First-principles data

Formula & Symmetry & Method & Remark & Calculated band gap [eV] & experiment \\
\hline
Tl₄Rh₄Sc & R3̄m & r2SCAN & - & 0.0 & - \\
Tl₂O₅C & Cmcm & HSE06 & - & 0.9 & - \\
La₆O₁₀ & Cm & r2SCAN & - & 4.0 & - \\
Ag2Re3Se6 & C2/c & HSE06 & - & 1.8 & - \\
AlHF₂ & P1 & r2SCAN & - & 6.0 & - \\
ZrLaKO₄ & P4̄2₁m & r2SCAN & - & 4.2 & - \\
GaY₂NaSe₄ & C2/m & HSE06 & - & 1.9 & - \\
Al₁₁AcSiO₁₇N₂ & P6₃mc & HSE06 & - & 6.0 & - \\
ZrNa₂I₆ & R3̄ & HSE06 & - & 2.6 & - \\
BiTeI & P3m1 & HSE06 & - & 1.7 & band gap 0.38 eV (trigonal layered ambient-pressure phase) \\
Pd₂PrH₂ & P6/mmm & r2SCAN & 4f levels left out & 0.0 & - \\
PbGeS₂ & P2₁/m & HSE06 & - & 1.0 & - \\
GaCuCl₄ & C222₁ & HSE06 & - & 3.7 & - \\
Ga₃Ni₂Ba₂Ge & Cm & r2SCAN & - & 0.0 & - \\
AlZnF₅ & Cmcm & r2SCAN & - & 6.1 & - \\
In₂Pt₈P & P4/mmm & r2SCAN & - & 0.0 & - \\
BiTlO₂ & P2/c & HSE06 & - & 1.6 & - \\
Sn2Sb2O3F12 & R-3c & HSE06+D3 & - & 4.1 & - \\
YCaGe₃ & Cmcm & r2SCAN & - & 0.0 & - \\